U3Sb4 in I-43d
functional: r²SCAN+rVV10
largest site-resolved magnetic moment: 2.43 μB
μ0M: 0.14 T
absolute DOS spin polarization at EF: 5 %
ferromagnetic stabilization energy relative to the lowest competing magnetic order: -23 meV per magnetic atom
measured: ordered moment 2.36 μB (Th3P4 type, for U, U5-6 sites, net moment along [001]), saturation moment per atom 0.669 μB (Th3P4 type)

Ni2GaSbO6 in R3
functional: r²SCAN
largest site-resolved magnetic moment: 1.62 μB
μ0M: 0.00 T
ferromagnetic stabilization energy relative to the lowest competing magnetic order: -17 meV per magnetic atom

monoclinic Cs1 Mo2 S3 Tc1 in P21/m
functional: r²SCAN
largest site-resolved magnetic moment: 0.24 μB
μ0M: 0.00 T
absolute DOS spin polarization at EF: 0.00 %
ferromagnetic stabilization energy relative to the lowest competing magnetic order: -5 meV per magnetic atom

trigonal Al2 Ir1 O6 in P321
functional: r²SCAN
largest site-resolved magnetic moment: 1.06 μB
μ0M: 0.00 T
ferromagnetic stabilization energy relative to the lowest competing magnetic order: -82 meV per magnetic atom

rhombohedral Au5 Mn1 Y3 in R-3
functional: r²SCAN
remark: the magnetic order is undecided
largest site-resolved magnetic moment: 4.21 μB
μ0M: 0.00 T
absolute DOS spin polarization at EF: 0.00 %
ferromagnetic stabilization energy relative to the lowest competing magnetic order: -4 meV per magnetic atom

triclinic Ba16 I48 Mn7 Sn1 in P-1
functional: r²SCAN+U+rVV10
remark: the magnetic order is undecided
largest site-resolved magnetic moment: 4.61 μB
μ0M: 0.02 T
ferromagnetic stabilization energy relative to the lowest competing magnetic order: -1 meV per magnetic atom

orthorhombic In1 Si2 Y6 in Immm
functional: r²SCAN
largest site-resolved magnetic moment: 0.06 μB
μ0M: 0.02 T
absolute DOS spin polarization at EF: 4 %

Ca8Y7Bi8TiSe32 in C2/m
functional: HSEsol
remark: the magnetic order is undecided
largest site-resolved magnetic moment: 0.86 μB
μ0M: 0.01 T

trigonal Li18 O36 Pt1 Ta17 in P3m1
functional: r²SCAN
largest site-resolved magnetic moment: 0.07 μB

orthorhombic Mn1 Sn2 Y1 in Pbam
functional: r²SCAN
largest site-resolved magnetic moment: 3.95 μB
μ0M: 0.47 T
absolute DOS spin polarization at EF: 9 %
ferromagnetic stabilization energy relative to the lowest competing magnetic order: 6 meV per magnetic atom

quadruple perovskite SmCu3Mn4O12 in Im-3
functional: r²SCAN
remark: 4f moments left out
largest site-resolved magnetic moment: 2.72 μB
μ0M: 0.61 T
absolute DOS spin polarization at EF: 100 %
ferromagnetic stabilization energy relative to the lowest competing magnetic order: -81 meV per magnetic atom

monoclinic Ni1 S3 Sb1 in C2/m
functional: r²SCAN+rVV10
largest site-resolved magnetic moment: 1.33 μB
μ0M: 0.00 T
ferromagnetic stabilization energy relative to the lowest competing magnetic order: -29 meV per magnetic atom

tetragonal Co1 Cs2 O4 Si1 in I-4
functional: r²SCAN+U
largest site-resolved magnetic moment: 2.51 μB
μ0M: 0.00 T
ferromagnetic stabilization energy relative to the lowest competing magnetic order: -1 meV per magnetic atom

Gd3Ga5O12 garnet
functional: BEEF-vdW
largest site-resolved magnetic moment: 6.85 μB
μ0M: 0.00 T
ferromagnetic stabilization energy relative to the lowest competing magnetic order: -1 meV per magnetic atom

orthorhombic Ba24 Co1 O40 V7 in Imm2
functional: r²SCAN+U
remark: the magnetic order is undecided
largest site-resolved magnetic moment: 2.39 μB
μ0M: 0.07 T
ferromagnetic stabilization energy relative to the lowest competing magnetic order: 0.0 meV per magnetic atom

tetragonal In2 Sb1 Ti5 in I4/mcm
functional: r²SCAN
largest site-resolved magnetic moment: 0.86 μB
μ0M: 0.00 T
absolute DOS spin polarization at EF: 0.00 %

tetragonal Fe1 Ni31 in I4/mmm
functional: r²SCAN
largest site-resolved magnetic moment: 3.10 μB
μ0M: 0.87 T
absolute DOS spin polarization at EF: 75 %
ferromagnetic stabilization energy relative to the lowest competing magnetic order: 40 meV per magnetic atom

cubic F48 Mg1 P16 Pd3 in F-43m
functional: r²SCAN+rVV10
remark: the magnetic order is undecided
largest site-resolved magnetic moment: 0.06 μB
μ0M: 0.02 T
absolute DOS spin polarization at EF: 100 %

hexagonal Fe2 Y1 in P63/mmc
functional: r²SCAN
largest site-resolved magnetic moment: 2.66 μB
μ0M: 0.89 T
absolute DOS spin polarization at EF: 66 %
ferromagnetic stabilization energy relative to the lowest competing magnetic order: 16 meV per magnetic atom
measured: Fe2 Y1 (Fd-3m): saturation moment per atom 0.97 μB; Fe2 Y1 (MgCu2 type, Fd-3m): ordered moment 1.77 μB (for Fe)

tetragonal Al1 Ga3 Mn3 Pd9 in P4/mmm
functional: r²SCAN
remark: the magnetic order is undecided
largest site-resolved magnetic moment: 4.09 μB
μ0M: 0.67 T
absolute DOS spin polarization at EF: 9 %

tetragonal Co2 Pd1 in I4/mmm
functional: r²SCAN
largest site-resolved magnetic moment: 2.06 μB
μ0M: 1.32 T
absolute DOS spin polarization at EF: 65 %
ferromagnetic stabilization energy relative to the lowest competing magnetic order: 32 meV per magnetic atom

orthorhombic Bi3 Mn1 Rh1 in Cmmm
functional: r²SCAN+rVV10
largest site-resolved magnetic moment: 4.21 μB
μ0M: 0.00 T
absolute DOS spin polarization at EF: 0.00 %
ferromagnetic stabilization energy relative to the lowest competing magnetic order: -25 meV per magnetic atom

orthorhombic Al1 Cr1 O8 Pt2 in Immm
functional: r²SCAN+U
remark: the magnetic order is undecided
largest site-resolved magnetic moment: 1.87 μB
μ0M: 0.12 T
absolute DOS spin polarization at EF: 67 %
ferromagnetic stabilization energy relative to the lowest competing magnetic order: 3 meV per magnetic atom

CsCl-type ZrCo
functional: r²SCAN
largest site-resolved magnetic moment: 1.50 μB
μ0M: 0.35 T
absolute DOS spin polarization at EF: 56 %
ferromagnetic stabilization energy relative to the lowest competing magnetic order: 17.1 meV per magnetic atom

tetragonal Cu1 Gd1 Sb2 in P4/nmm
functional: r²SCAN
largest site-resolved magnetic moment: 7.08 μB
μ0M: 0.00 T
absolute DOS spin polarization at EF: 0.00 %
ferromagnetic stabilization energy relative to the lowest competing magnetic order: -4 meV per magnetic atom

hexagonal Ba3 Ir2 Na1 O9 in P63/mmc
functional: r²SCAN
remark: the magnetic order is undecided
largest site-resolved magnetic moment: 0.95 μB
μ0M: 0.00 T

orthorhombic YCrO3
functional: r²SCAN+U+rVV10
largest site-resolved magnetic moment: 2.36 μB
μ0M: 0.00 T
ferromagnetic stabilization energy relative to the lowest competing magnetic order: -27 meV per magnetic atom
measured: ordered moment 2.45 μB (for Cr, at 12 K, by neutron diffraction, on a powder)

Sr23SnNb4O32 in Cm
functional: HSE06
remark: the magnetic order is undecided
largest site-resolved magnetic moment: 0.45 μB
μ0M: 0.00 T
ferromagnetic stabilization energy relative to the lowest competing magnetic order: -2 meV per magnetic atom

Ba2TaS4 in I4/mmm
functional: r²SCAN+rVV10
largest site-resolved magnetic moment: 0.26 μB
μ0M: 0.00 T
absolute DOS spin polarization at EF: 0.00 %
ferromagnetic stabilization energy relative to the lowest competing magnetic order: -23 meV per magnetic atom

tetragonal Gd3 Mg1 Ru2 in P4/mmm
functional: r²SCAN
largest site-resolved magnetic moment: 7.15 μB
μ0M: 1.82 T
absolute DOS spin polarization at EF: 1 %
ferromagnetic stabilization energy relative to the lowest competing magnetic order: 6 meV per magnetic atom

B2 MnHg
functional: r²SCAN
largest site-resolved magnetic moment: 4.25 μB
μ0M: 0.00 T
absolute DOS spin polarization at EF: 0.00 %
ferromagnetic stabilization energy relative to the lowest competing magnetic order: -56 meV per magnetic atom
measured: ordered moment 3.9 μB (for Mn, neutron diffraction)

CoTeO4 in P21/c
functional: HSE06
largest site-resolved magnetic moment: 2.63 μB
μ0M: 0.00 T
ferromagnetic stabilization energy relative to the lowest competing magnetic order: -10 meV per magnetic atom